First-principles data

When substitutional Sb on the As site (next to 6 Os and 3 Zr) in ZrOsAs (space group P31m, No. 157) (on 1 of 9 sublattice sites) is calculated with r2SCAN (remark: doubtful: the cells may differ in a second way, such as a distortion that only some of them made, so their differences needn't come from the stated change), the density of states within about 0.4 eV of the Fermi energy is 0.421 states/eV per atom.
When OsRu8As6 (space group R-3) is calculated with r2SCAN+SOC (remark: doubtful: it includes the strain energy of another functional's geometry), the ΔE_mix vs. P3̄m1 Ru₃As₂ and P3̄m1 Os₃As₂ is -0.268 meV atom⁻¹.
We ran WC on LaZnGe₂ (space group Cmcm, No. 63) and found that its calculated energy band gap is 0.00 eV.
When a (100)-oriented ScAsS surface (space group P4/nmm, No. 129) (10.9 Å slab) is calculated with HISS, the E_vac − E_CBM is 4.23 eV.
When the (111) surface of Hf6Zr2N (space group Fm-3m) (5.1 Å film) is calculated with r2SCAN+SOC (remark: doubtful: it includes the strain energy of another functional's geometry), the surface energy is 1.82 J m⁻².
We ran LDA on a neutral Cd-site vacancy in cubic CsCdCl₃ (periodic cell with 40 atoms) (remark: doubtful) and found that its cell spin magnetic moment is 0.010 μB.
When the (001) surface of LaRhIn2 (space group Cmcm) (4.0 Å film) is calculated with PBEsol, the calculated energy band gap is 0.00 eV.
When CsRbTe₃ (space group Cmc2₁, No. 36) is calculated with AM05, the electron effective mass m* is 0.50 m_0.
We ran PBEsol on a (100)-oriented RuRh₈ surface (space group I4/mmm, No. 139) (16.0 Å slab) and found that its surface energy is 2.89 J m⁻².
We ran r2SCAN on Nb₂Al (space group I4/mcm, No. 140) and found that its density of states within about 0.4 eV of the Fermi energy is 0.671 states/eV per atom.
When substitutional O on the N site (site 4 of 4) in ordered Ta₁.₇₅Nb₀.₂₅N (space group P3m1, No. 156) (on 1 of 16 sublattice sites) is calculated with PBEsol, the substitutional energy is -0.08 eV.
When a (110)-oriented TaCo₄Al₅ surface (space group P4/mmm, No. 123) (8.0 Å slab) is calculated with r2SCAN, the density of states within about 0.2 eV of the Fermi energy is 0.657 states/eV per atom.
We ran TASK on substitutional Mo on the Ga site in GaS (space group R3̄m, No. 166) (on 1 of 14 sublattice sites) (remark: doubtful) and found that its calculated width of the largest electronic gap close to EF is 0.567 eV. When GaS (3-layer polytype, R-3m) is measured, the band gap is 2.55 eV (film, room-temperature photoluminescence).
When a (112̄0)-oriented MgZn₃Se₃Te surface (space group P3m1, No. 156) (10.3 Å slab) is calculated with HSE06, the surface energy is 0.29 J m⁻².
When SrGaBi (space group Pnma, No. 62) is calculated with PBEsol+D3(BJ), the density of states within about 0.4 eV of the Fermi energy is 0.212 states/eV per atom.
We ran vdW-DF2 on substitutional Cd on the Al site (3-fold site) in Ga₂AlN₂As (space group P3m1, No. 156) (on 1 of 6 sublattice sites) (remark: doubtful: it includes the strain energy of another functional's geometry) and found that its substitutional energy is 0.81 eV.